Formula, Space group, System, Functional, Remark, Result, measured
TaNb₂WCo₈, P3m1, -, MACE-MPA-0 (machine-learned potential), -, volume 12.6 Å³/atom, -
WPbO4, P213, on the lattice of WSnO4, HSE06, -, theoretical band gap 5.67 eV, "unstrained WPbO4 (scheelite, I41/a): band gap = 3.9 eV"
CuAu-ordered CuGaS₂, -, -, r²SCAN+SOC, -, hole mass (harmonic mean over directions) 0.477 m_e, "CuGaS2 (I-42d): hole mass = 0.69 m_e (single crystal, Hall-effect analysis)"
Mg₆TiO₈, Fm3̄m, "uniaxial [001] strain of +2%, laterally clamped", r2SCAN, -, theoretical smallest direct gap 4.162 eV, -
ordered Mg₀.₂₅Zn₀.₇₅O, Pm, -0.75% uniaxial deformation along [001], PBEsol, -, lowest optical phonon at the zone centre (negative if imaginary) 92.55 cm⁻¹, -
Sc3S4, Cmmm, -, LDA, without LO-TO splitting, highest zone-center phonon 361 cm-1, -
RuCoCuAl, P4mm, "+3% shear, axes [001] and [110]", vdW-DF, -, magnetic moment 0.34 μB/atom, -
Ta₂Ni, I4/mmm, -, PET-OMat-S (machine-learned potential), -, formation energy -0.11 eV/atom, -
Mn₃Fe₂Co₂, Fmmm, at p = 3 GPa, PBEsol, -, theoretical band gap 0.00 eV, -
Mn₃Si, P6₃/mmc, in the Mn₃Ge lattice, LDA, -, density of states within about 0.2 eV of the Fermi level 1.631 states/eV per atom; spin polarisation near the Fermi level 24.51 %; largest spin moment on one atom 0.605 μB, "unstrained Mn3Si (Heusler type, Fm-3m): ordered moment = 2 μB (for Mn, Mn I site, approximate)"
SnGe₂SiSe₈, P4̄, ε_biax = +1% in the (100) plane, r2SCAN, -, "energy relative to the unstrained cell 0.818 meV/atom; mean in-plane stress, positive in tension 0.483 GPa", -
MnCo2Al, Fm-3m, -, HSE06, doubtful, formation energy -0.32 eV/atom, "MnCo2Al (alloy, Pm-3m): formation enthalpy = -110.4 kJ/mol (298 K, high-temperature direct synthesis calorimetry)"
NiAu, R3̄m, -, EAM (force field), -, volume 14.3 Å³/atom, -
Mn₂Fe₃Pt₂Ni₃, P4/mmm, -, WC, doubtful, theoretical band gap 0.00 eV, -
Pb₂CdSn₂S₅, R3m, -, r²SCAN+rVV10, doubtful: it includes the strain energy of another functional's geometry, formation energy -0.62 eV/atom, -
CaGaF₅, Immm, -, PBEsol, -, formation energy -3.17 eV/atom, -
Sc₄SbS₃, Pmm2, -, PBEsol, -, theoretical band gap 0.00 eV, -
Y₂Cu₄As₅, I4/mmm, +1.6% uniaxial deformation along [110], HISS, -, theoretical band gap 0.00 eV, -
KBaP, F4̄3m, ε_biax = -1.2% in the (110) plane, HSE06, -, "theoretical smallest direct gap 2.001 eV; energy relative to the unstrained cell 1.645 meV/atom; mean in-plane stress, positive in tension -0.565 GPa", -
Ba₃SSe₂, Immm, "+1.5% shear, axes [001] and [100]", GLLB-SC, -, theoretical smallest direct gap 4.265 eV, -
Ni₃N, P6₃22, -2% uniaxial deformation along [112̄0], PET-MAD-S 1.6 (machine-learned potential), -, "energy relative to the unstrained cell 2.306 meV/atom; uniaxial stress, positive in tension -3.832 GPa", -
Cd₂PtSn, Cmc2₁, +1% uniaxial deformation along [001], r2SCAN, -, longest distance from Cd to its first shell of neighbours 3.578 Å; mean transverse strain -0.384 %, -
BaNiF₆, R3̄m, ε_biax = +3% in the (0001) plane, DD-r²SCANH, -, theoretical band gap 6.10 eV, -
TiCo₂Al₂, R3m, -, EAM (force field), doubtful: it relaxed to a cell whose proportions differ from the given one's by over 8%, volume 14.6 Å³/atom, -